Formula	Symmetry	Case	Theory	Result	measured
Sr2Au3Ag4	Fmmm	+1.5% uniaxial strain along [001], other dimensions held	optB88-vdW	density of states within about 0.2 eV of the Fermi energy 0.343 states/eV per atom	-
ZrSeTe	P3m1	-	r2SCAN+rVV10	density of states within about 0.2 eV of the Fermi energy 0.188 states/eV per atom	-
SnTe2	P63mc	-1.5% uniaxial strain along [0001]	rev-vdW-DF2	density of states within about 0.2 eV of the Fermi energy 0.585 states/eV per atom; elastic strain energy 0.910 meV/atom; longitudinal stress in uniaxial tension (+) or compression (−) -0.651 GPa	-
Co2 Np1	#227	-	DFT (LDA)	density of states within about 0.2 eV of the Fermi energy 1.951 states/eV per atom; near-EF spin polarization 43.67 %; highest spin magnetic moment among all atomic sites 1.747 μB	ordered moment 0.5 μB (powder, for Np, 5 K, polarized neutron diffraction at 60 kOe)
TaRu2Al5	I4/mmm	-	hybrid DFT (HSE06)	density of states within about 0.2 eV of the Fermi energy 0.480 states/eV per atom	-
Fe4 Hf3 Nb1	#123	-	hybrid DFT (HSE06)	density of states within about 0.2 eV of the Fermi energy 0.314 states/eV per atom; near-EF spin polarization 30.72 %; highest spin magnetic moment among all atomic sites 1.881 μB	-
N5 Nb2 V3	#187	-	DFT (r2SCAN)	density of states within about 0.2 eV of the Fermi energy 0.128 states/eV per atom	-
Au3 Pt2 Y3	#189	-	WC	density of states within about 0.2 eV of the Fermi energy 0.646 states/eV per atom	-
Ni1 Ru1 Sc2	#123	-	DFT-PBEsol	density of states within about 0.2 eV of the Fermi energy 0.363 states/eV per atom; Fermi velocity averaged over the Fermi surface 4.248 10⁵ m/s; Hill shear modulus 64.92 GPa; aggregate Young's modulus Y (VRH) 168.2 GPa; elastic stiffness coefficient c11 252.4 GPa; elastic stiffness coefficient c12 81.75 GPa	-
Co1 Ru3 Si5 W1	#99	(001) plane strained biaxially by +2.4%, remaining dimensions unchanged	HSE12s	density of states within about 0.2 eV of the Fermi energy 0.410 states/eV per atom; elastic strain energy 27.00 meV/atom; mean biaxial stress (tension positive) 13.71 GPa	-
Al5 Co1 Mn4	#123	-	DFT (r2SCAN)	density of states within about 0.2 eV of the Fermi energy 0.405 states/eV per atom; near-EF spin polarization -31.26 %; highest spin magnetic moment among all atomic sites 2.676 μB	-
Au3 In3 Ni3 Pd1	#156	(0001) in-plane biaxial strain of -0.8%	DFT-PBEsol	density of states within about 0.2 eV of the Fermi energy 0.505 states/eV per atom; elastic strain energy 1.695 meV/atom; mean biaxial stress (tension positive) -1.968 GPa	-